Computed values

| Formula | Symmetry | Case | experiment | Theory | Result |
|---|---|---|---|---|---|
| CaAl2S4 | R-3m | +4.5% shear strain between [1-100] and [0001] | - | PET-OMAD-S+D3(BJ) (machine-learned potential) | lowest zone-center optical phonon frequency (negative if imaginary) 45.70 cm⁻¹ |
| GaP | Cmc21 | - | GaP (F-43m): shear modulus 55.3 GPa (isotropic average of measured elastic constants), Young's modulus 142 GPa, Poisson's ratio 0.31 (single crystal), longitudinal speed of sound 6.3 km/s, transverse speed of sound 3.75 km/s | DFT-r2SCAN | Hill-averaged shear modulus G_H 58.23 GPa; VRH-averaged elastic modulus E 143.2 GPa; largest normal-mode wavenumber at the simulation cell's Brillouin-zone center 375.6 cm⁻¹; Poisson's ratio (Voigt–Reuss–Hill average) 0.229; polycrystalline longitudinal sound velocity 6.332 km s⁻¹; polycrystalline transverse sound velocity 3.753 km s⁻¹ |